InAlN2 (R3m) (-0.8% uniaxial strain along [0001]) was studied in PET-OMAD-S (machine-learned potential), where its strain-induced change in total energy equals 0.780 meV/atom and its uniaxial tensile stress (negative in compression) equals -2.384 GPa. cubic perovskite SrHfO$_3$ (2 GPa) was studied in rSCAN, where its softest optical mode frequency at q = 0 (negative if unstable) equals 48.25 1/cm. Within AIREBO (force field), a two-dimensional (2D) nanosheet of C (-1.2% equibiaxial in-plane strain) is found to have a softest optical mode frequency at q = 0 (negative if unstable) of 507.9 1/cm. fluorite-type PtSn$_2$ ((001)-plane biaxial strain: -1.6%) was studied in PBEsol, where its density equals 10.83 g/cm^3, its nearest-neighbor distance averaged over all atoms equals 2.783 Å, its min. Sn–1NN distance equals 2.783 Å, its d$_{max}$ from Sn to its first coordination shell equals 2.783 Å and its strain along the (001) plane normal equals 1.979 %. Within rev-vdW-DF2, Ga$_4$Se$_3$S (Cm, no. 8) is found to have an enthalpy of formation of -0.60 eV per atom. Within PBE, InAlO$_3$ (I4/mcm, no. 140) (at the lattice parameters of YAlO$_3$) is found to have a nearest-neighbor distance averaged over all atoms of 1.978 Å and an average nearest-neighbor distance at the 8-coordinate In site of 2.450 Å. Pb4C3Ge (Cm) was studied in PBEsol (remark: doubtful: it includes the strain energy of another functional's geometry), where its enthalpy of formation equals 0.80 eV per atom. Within PBE, 14H-SiC (P3m1, no. 156) ((10$\bar{1}$0)-plane biaxial strain: +1%) is found to have a CBM effective mass of 0.47 m0. Experiment gives unstrained SiC (phase not stated) an electron mass of 0.6 m_e (mean value). NiIr (P4/mmm) was studied in PBE, where its lattice constant a equals 2.666 Å, its lattice constant c equals 3.588 Å, its density equals 16.33 g/cm^3 and its nearest-neighbor distance averaged over all atoms equals 2.603 Å. Within rev-vdW-DF2, WMoSTe$_3$ (Pmc2$_1$, no. 26) ((001)-plane biaxial strain: +3%) is found to have a d$_{max}$ from Te to its first coordination shell of 2.767 Å and a strain along the (001) plane normal of -1.555 %. GaAl2N2P (P21) was studied in PBE (remark: doubtful), where its reciprocal of the direction-averaged inverse hole effective mass equals 0.484 m0. Within PBEsol, HgZn$_3$S$_4$ (P3m1, no. 156) is found to have an elastic constant C$_{33}$ of 141.3 GPa and an elastic constant C$_{44}$ of 23.53 GPa. Within GLLB-SC, double perovskite Cs$_2$AgInF$_6$ (Fm$\bar{3}$m, no. 225) (-3% strain applied along the [001] axis) is found to have a reciprocal of the direction-averaged inverse hole effective mass of 1.836 m0. Within MACE-MPA-0 (machine-learned potential), Ge$_2$SeTe (P4/mmm, no. 123) is found to have an incompressibility of 56 GPa. Experiment gives Ge2SeTe (alloy, R3m) a bulk modulus of 43 GPa (synchrotron powder XRD in a diamond anvil cell). In2SeS (R3m) was studied in r2SCAN+rVV10, where its calculated band gap equals 0.88 eV. WMoSe2Te2 (P-6m2) was studied in PBE+D3(BJ), where its incompressibility equals 53 GPa. Within PBE, Na3FeAl9Si5 (P-62m) is found to have a largest atomic spin magnetic moment of 0.000 μ_B. In2AlP3 (I-4m2) was studied in PBE+D3(BJ), where its enthalpy of formation equals -0.30 eV per atom. Within r2SCAN, Pd$_3$Cd$_7$ (Im$\bar{3}$m, no. 229) is found to have a density of 8.739 g/cm^3, a nearest-neighbor distance averaged over all atoms of 2.768 Å, a lattice constant a of 9.438 Å and a Cd-site bond distance averaged over the first neighbor shell of 2.863 Å. ReMoO$_6$ (P4/mmm, no. 123) (7.5 GPa) was studied in PBE, where its electronic density of states near the Fermi level (within about 0.2 eV) equals 0.155 states/eV per atom. Pd$_5$Hg (P3m1, no. 156) ((11$\bar{2}$0)-plane biaxial strain: +0.5%) was studied in PBE, where its lattice constant a equals 2.886 Å, its lattice constant c equals 27.39 Å, its density equals 12.39 g/cm^3, its nearest-neighbor distance averaged over all atoms equals 2.796 Å, its min. Hg–1NN distance equals 2.861 Å and its d$_{max}$ from Hg to its first coordination shell equals 2.902 Å. Within PBEsol, 2H-AlP (8 GPa) is found to have a softest optical mode frequency at q = 0 (negative if unstable) of 79.98 1/cm, a direction-averaged optical dielectric constant of 8.405, a long-wavelength index of refraction (isotropic average) of 2.899 and an optical birefringence (extraordinary minus ordinary) of 0.069. In experiments on AlP (F-43m) at ambient pressure, the refractive index is 3.03 (near band-gap wavelength). In experiments on AlP (zincblende, F-43m) at ambient pressure, the electronic permittivity is 7.6 (300 K). Within LDA, Ca$_2$O (R$\bar{3}$m, no. 166) is found to have an atomic volume of 20.1 Å³/atom. SrPb2Zr3O9 (Amm2) was studied in HSE06@PBE, where its calculated direct band gap equals 4.503 eV.